{"formula": "BiRhBr", "sg": "No. 14", "xc": "HSE06 hybrid DFT", "computed bandgap energy [eV]": 0.00}
{"formula": "CuTaS3", "sg": "Cmcm", "xc": "r2SCAN meta-GGA", "E_f [eV per atom]": -0.81}
{"formula": "rock salt YTe", "sg": "No. 225", "xc": "r2SCAN meta-GGA", "B_0 [GPa]": 66, "expt.": "bulk modulus 67 GPa (powder, high-pressure energy-dispersive XRD)"}
{"formula": "Fe3B", "sg": "No. 182", "xc": "r2SCAN meta-GGA", "V/N [Å³/atom]": 10.9}